RhMo2Nb2Ta [I4mm] | r2SCAN+SOC | average volume per atom: 16.5 Å³/atom
SrGeSn2O6 [Imm2] | MACE-MPA-0 (machine-learned potential) | average volume per atom: 14.0 Å³/atom
AuSn2 [R-3m] | DFT-HSE06 (remark: doubtful) | average volume per atom: 25.2 Å³/atom; vs measured: AuSn2 (Pbca): volume 23.88 Å³/atom (diffraction)
Sr2AgBr5 [C2/c] | DFT-r2SCAN | average volume per atom: 30.1 Å³/atom
Au2ScYGe2 [P3m1], (0001) in-plane biaxial strain of +0.8% | DFT-r2SCAN | average volume per atom: 19.9 Å³/atom
ZrSiO4 [F-43m] | mBEEF | average volume per atom: 23.0 Å³/atom; vs measured: ZrSiO4 (I41/amd): volume 10.90 Å³/atom (diffraction)
GeC [P-6m2] | TM | average volume per atom: 12.0 Å³/atom
SbGa3P4 [P3m1] | DFT-HSE06 | average volume per atom: 22.8 Å³/atom